First-principles data

DD-RSH-CAM gives RbLi2Bi (Pmmn) (at the lattice parameters of CsLi2Bi) a theoretical E_gap of 0.8 eV.
hybrid DFT (HSE06) gives hexagonal Ga2S3 (P61) (+2% biaxial strain in the (0001) plane, other dimensions held) a theoretical smallest direct gap of 2.879 eV. As measured, unstrained Ga2S3 (monoclinic, Cc) has a band gap of 3.05 eV (single crystal, 300 K, thermoreflectance).